Simulation summary

DFT (PBEsol) predicts that NiPt3Si8 (Pm-3m) has an electronic density of states near the Fermi level (within about 0.4 eV) of 0.338 states/eV per atom and a highest zone-center phonon frequency of the computed cell of 409.1 cm-1.
r2SCAN meta-GGA predicts that Al2SnTe (I-42d) has a lowest optical-branch frequency at the BZ center (negative for an imaginary mode) of 63.50 cm-1, a directionally averaged lattice thermal conductivity κ_L at 300 K of 19.17 W/(m K), a 300 K lattice thermal conductivity (LTC) transverse to the c axis of 19.82 W/(m K), a lattice thermal conductivity κ_L along c at 300 K of 17.87 W/(m K) and an isotropic average of the lattice thermal conductivity tensor at 300 K in the absence of isotopic disorder of 20.52 W/(m K).
MS2 gives ZrTiGeSi3 (C2) an electronic density of states near the Fermi level (within about 0.4 eV) of 0.349 states/eV per atom.
AM05 predicts that GaSiO3 (P-31m) has a mean high-frequency relative permittivity of 3.470, a mean long-wavelength refractive index of 1.863 and a linear birefringence (e-ray index minus o-ray index) of 0.077.
HSE06 hybrid DFT gives Pb2ZnSSe2 (Imm2) (remark: doubtful: the gap is so narrow that the bands may be inverted) a directional harmonic mean hole mass ⟨1/m_h*⟩⁻¹ of 0.221 m_e.
r2SCAN meta-GGA gives NaScSSe (P3m1) a mean atomic volume of 23.9 Å^3/atom.
DFT (PBEsol) gives NiAs-type BaO (P63/mmc) (-1% biaxial strain in the (11-20) plane) a strain energy of 1.642 meV per atom and a mean in-plane stress (negative in compression) of -1.323 GPa.
GW (G0W0@PBE) gives L10 AuCu (P4/mmm) (-2.4% uniaxial strain along [001]) a calculated bandgap energy of 0.00 eV.
GLLB-SC predicts that RbIrS2 (R3m) (on the lattice of CsIrS2) has a calculated minimum vertical band gap of 2.399 eV.
r2SCAN meta-GGA predicts that PdIrGe (P4/nmm) has a ρλ along the c-axis of 11.54 10⁻¹⁶ Ω m².
HSE06 hybrid DFT gives La2CuGaSb (P4/mmm) an electronic density of states near the Fermi level (within about 0.2 eV) of 0.515 states/eV per atom.
DD-r²SCANH predicts that CuCdAlS3 (Cm) has a calculated minimum vertical band gap of 2.288 eV.
DFT (PBEsol) predicts that Mg2Zn3SSe4 (R3m) has a compression modulus of 59 GPa.
rev-vdW-DF2 gives tetradymite Bi2Te2S (+3.6% shear strain between [11-20] and [0001]) a lowest optical-branch frequency at the BZ center (negative for an imaginary mode) of 36.93 cm-1.
DFT (PBEsol) gives Sc2GeS4 (C2/m) a ρ of 3.302 g/cm^3, a mean nearest-neighbour (NN) spacing of 2.530 Å, a lattice constant a of 13.82 Å, a lattice parameter b of 3.682 Å, a length of lattice vector c of 6.378 Å and a β angle of the conventional unit cell of 115.7 degrees.
r2SCAN meta-GGA predicts that Pb3ZnSTe3 (R3m) has an E_f of -0.40 eV per atom.
HSE06 hybrid DFT gives Rb2AsPS4 (P1) a ρ of 2.588 g/cm^3, a mean nearest-neighbour (NN) spacing of 2.390 Å, a lattice constant a of 6.129 Å, a lattice parameter b of 6.697 Å, a length of lattice vector c of 7.275 Å and a mean bond length at the As site for 3-fold coordination of 2.280 Å.
PET-OMAD-S (machine-learned potential) predicts that In2Ga3As4Sb (R3m) (+2% biaxial strain in the (0001) plane) has a mean atomic volume of 26.8 Å^3/atom.
PBEsol+SOC gives CsAcF4 (P4/mmm) (+3% uniaxial strain along [001]) a mean atomic volume of 20.9 Å^3/atom.
sX-LDA predicts that β-cristobalite silica (I-42d) has a calculated minimum vertical band gap of 7.387 eV. Experimentally, SiO2 (P42/mnm) has an optical gap of 8.75 eV (single crystal, 290 K, optical absorption threshold).
HSE06 hybrid DFT predicts that Ga4NP2As (P-4m2) has a calculated bandgap energy of 1.10 eV.
DFT (PBEsol) gives TaTiW4Mo2 (P-4m2) a C33 of 450.8 GPa, a C44 of 101.9 GPa, a Hill-averaged Poisson ratio of 0.316, a speed of sound (longitudinal, polycrystalline) of 5.258 km/s, a speed of sound (shear waves, polycrystal) of 2.725 km/s and a θ_D from elastic constants of 362.7 K.
rVV10 predicts that SnGe3O6 (R3) has a lowest optical-branch frequency at the BZ center (negative for an imaginary mode) of 123.2 cm-1.
DFT (PBEsol) predicts that HfSn2GeO8 (Cmm2) has a compression modulus of 207 GPa.
PET-OMAD-S (machine-learned potential) predicts that IrCuAl2 (P4/mmm) has an E_f of -0.57 eV per atom.
r2SCAN meta-GGA gives MgTiZn6 (P4/mmm) an electronic density of states near the Fermi level (within about 0.2 eV) of 0.568 states/eV per atom.
HSE06 hybrid DFT predicts that Sc6CuP2 (P-62m) (remark: without LO-TO splitting) has a highest Γ-point phonon frequency of 283 cm-1.
PET-OMat-S (machine-learned potential) gives Sn4SiGe3 (R3m) (remark: without LO-TO splitting) a highest Γ-point phonon frequency of 312 cm-1.
HSE06 hybrid DFT predicts that Na2AgBi (Cmcm) has a calculated bandgap energy of 0.78 eV.
PET-OMat-S (machine-learned potential) gives PtCuAl2 (I4/mmm) (remark: doubtful: it relaxed to a cell whose proportions differ from the given one's by over 8%) a lowest optical-branch frequency at the BZ center (negative for an imaginary mode) of 56.11 cm-1.
HSE06 hybrid DFT predicts that LiTiPtTl (F-43m) has a calculated bandgap energy of 1.20 eV.
MACE-MPA-0 (machine-learned potential) gives NbFe4Au (F-43m) an E_f of -0.07 eV per atom.